First-principles data

Mo1 S8 W3 (Imm2)
functional: TPSS
calculated energy gap: 0.8 eV
measured: Mo0.25W0.75S2 (alloy, P63/mmc): optical gap = 1.9 eV (1 layer, reflectance contrast at room temperature)